First-principles data

wolframite-type WMgO4; LDA, under hydrostatic pressure; B0 157 GPa [experiment: bulk modulus 160 GPa (wolframite, powder, high-pressure x-ray diffraction)]
hexagonal ReB2; PET-MAD, Reuss's bound at 300 K, on a structure that the potential relaxed and DFT didn't; B0 255 GPa [experiment: bulk modulus 383 GPa (hexagonal ReB2 type, 295 K, resonant ultrasound spectroscopy)]
rock-salt LiI; revPBE; B0 17 GPa [experiment: bulk modulus 19.2 GPa]
rutile FeF2 [P42/mnm]; HSE06+D3 (remark: D3 may have made this false); B0 109 GPa [experiment: bulk modulus 100 GPa (rutile, single crystal, 298 K, isothermal, K' fixed at 4.65, X-ray diffraction compression)]
B2 CdTm; r²SCANh; B0 67 GPa
CuCrO2 [R-3m]; BEEF-vdW; B0 142 GPa [experiment: bulk modulus 156 GPa (delafossite, powder, 298 K, 3rd-order Birch-Murnaghan fit, high-pressure XRD)]
orthorhombic Bi2S3; rVV10; B0 37 GPa [experiment: bulk modulus 36.6 GPa]
BiAgCs2Cl6 double perovskite; MS2; B0 27 GPa